When TaNi3 (P21/m) is calculated with HSE06+D3, the heat of formation is -0.35 eV per atom.

We ran DFT-r2SCAN on tetragonal Cr5Ge3 (I4/mcm) and found that its cohesive energy E_coh is 3.65 eV per atom.

In experiments on BaYb2CuO5 (Pnma), the bulk modulus is 170 GPa. When green phase BaYb2CuO5 is calculated with DFT-PBEsol, the bulk modulus B_0 is 124 GPa.

Measurements on Pb2MnO4 (P-421c) find a = 12.773, c = 5.142 Å (diffraction). When tetragonal Pb2MnO4 (P-42_1c) is calculated with vdW-DF3-opt2, the lattice parameter a is 12.825 Å and the unit-cell edge length c is 5.152 Å.

We ran HLE17 on orthorhombic ErBiW2O9 (Pnma) (at the r²SCAN equilibrium geometry) (remark: 4f levels left out) and found that its calculated direct gap E_g^dir is 3.09 eV.

When monoclinic Tl2Hg3Te4 (C2/c) is calculated with vdW-DF-cx, the heat of formation is -0.15 eV per atom.

Measurements on Sr2RuO4 (I4/mmm) find a Debye temperature of 410 K (calorimetric, T^3 term of the specific heat). When layered perovskite Sr2RuO4 (I4/mmm) is calculated with DFT (LDA), the longitudinal velocity of sound is 6.52 km/s, the v_T is 3.44 km/s and the Debye temperature is 485 K.

In the lab, GaN (P63mc) shows a highest zone-centre phonon of 692 cm⁻¹ (300 K, inelastic x-ray scattering). When wurtzite GaN (P63mc) is calculated with DFT (LDA) (remark: without LO-TO splitting), the ω_max(Γ) is 699 cm⁻¹.

As measured, Ni2TaAl (Fm-3m) has a = 5.96 Å. When Ni2TaAl (Fm-3m) is calculated with DFT-r2SCAN, the lattice parameter a is 5.943 Å.

When Ti3GeC2 (P63/mmc) is calculated with DFT-r2SCAN, the C33 is 351 GPa, the C44 is 139 GPa and the C66 is 140 GPa.

We ran DFT (LDA) on filled skutterudite CeRu4P12 and found that its heat of formation is -0.79 eV per atom.

We ran r2SCAN-L on B2 ruthenium aluminide (Pm-3m) and found that its magnetic moment is 0.00 μB per atom.

We ran revPBE+D3 on tetragonal Na3WO4Cl (P4/nmm) (remark: D3 may have made this false) and found that its heat of formation is -2.10 eV per atom.

In experiments on MnNb2O6 (Pbcn), the static permittivity is 22.4 (ceramic, microwave frequency). We ran DFT-PBE on orthorhombic manganese niobate (Pbcn) and found that its ε(0) is 29.3.

Measurements on EuIn2As2 (P63/mmc) find a = 4.207, c = 17.849 Å (hexagonal, single crystal, 150 K, single-crystal X-ray diffraction). When hexagonal EuIn2As2 (P6_3/mmc) is calculated with PBE+D3, the lattice parameter a is 4.223 Å and the unit-cell edge length c is 17.667 Å.

In experiments on TiH2 (Fm-3m), the volume is 7.42 Å³/atom (diffraction). We ran revPBE+D3 on δ-titanium hydride and found that its average volume per atom is 6.7 A^3/atom.

In the lab, Na2O2 (P-62m) shows a volume of 12.40 Å³/atom (diffraction). When hexagonal sodium peroxide (P-62m) is calculated with rVV10, the average volume per atom is 12.5 A^3/atom.

Measurements on Na (Im-3m) find a volume of 37.71 Å³/atom (5 K, diffraction). We ran BEEF-vdW on Na (Im-3m) and found that its average volume per atom is 36.9 A^3/atom.

Experimentally, Rb2Cu2TiS4 (P42/mcm) has a = 5.605, c = 13.154 Å (153 K, diffraction). When tetragonal Rb2Cu2TiS4 (P4_2/mcm) is calculated with r2SCAN0, the lattice parameter a is 5.620 Å and the unit-cell edge length c is 13.236 Å.

In the lab, NiS2 (Pa-3) shows an ordered moment of 1.17 μB (for Ni). When pyrite-type nickel disulfide is calculated with r2SCAN+D3, the Ni spin magnetic moment m_s is 1.27 μ_B.

Experimentally, SbO2 (Pna21) has a volume of 12.81 Å³/atom (diffraction). When orthorhombic antimony tetroxide (Pna2_1) is calculated with optB88-vdW, the average volume per atom is 13.4 A^3/atom.

Experiment gives TiCl4 (P21/c) a volume of 29.62 Å³/atom (150 K, diffraction). We ran HSE06+D3 on monoclinic titanium tetrachloride (P2_1/c) and found that its average volume per atom is 28.9 A^3/atom.

We ran DFT-PBE on cubic Laves phase LuAl2 (Fd-3m) and found that its average volume per atom is 19.4 A^3/atom.

When Ca2ZnSi2O7 (P-421m) is calculated with HSEsol, the high-frequency dielectric constant ε_∞ is 2.80.

When rhombohedral perovskite praseodymium aluminate is calculated with r2SCANh, the bulk modulus B_0 is 210 GPa.

Experimentally, LiFePO4 (Pnma) has a = 10.332, b = 6.01, c = 4.692 Å (diffraction, on the paper's own axes). We ran revPBE+D3 on LiFePO4 (Pnma) (remark: D3 may have made this false) and found that its lattice parameter a is 10.352 Å, its unit cell dimension b is 6.006 Å and its unit-cell edge length c is 4.690 Å.

Experimentally, PtAs2 (Pa-3) has a = 6 Å (sperrylite, X-ray diffraction). We ran r2SCAN+D3 on sperrylite (platinum diarsenide) and found that its lattice parameter a is 5.979 Å.

In experiments on TiNi (Pm-3m), the bulk modulus is 140 GPa (B2). We ran revTPSS on nitinol austenite and found that its bulk modulus B_0 is 180 GPa.

When full-Heusler Pd2TiSn is calculated with DFT-r2SCAN, the heat of formation is -0.60 eV per atom.

We ran rev-vdW-DF2 on C14 ScOs2 and found that its magnetic moment is 0.00 μB per atom.

As measured, Cr2(SO4)3 (R-3) has a = 8.132, c = 21.943 Å (hexagonal). When Cr2(SO4)3 (R-3) is calculated with MS2, the lattice parameter a is 8.131 Å and the unit-cell edge length c is 22.094 Å.

When CaIrO3 (Cmcm) is calculated with r2SCANh, the heat of formation is -1.90 eV per atom.